DFT results

1. D03 Mg3La: SCAN V/N 26 Å³/atom [experimental value: volume = 26.29 Å³/atom (diffraction)]
2. hexagonal La2O3 in P-3m1: PET-OMAD-S (machine-learned potential) (remark: doubtful: it relaxed to a cell whose proportions differ from the given one's by over 8%) second-order elastic constant C44 79.45 GPa, polycrystalline Poisson's ratio ν (Hill average) 0.238, longitudinal wave velocity of the polycrystalline aggregate 6.333 km/s, vt (polycrystal) 3.711 km/s, Debye temperature derived from elastic moduli 487.7 K [experimental value: Debye temperature = 433 K]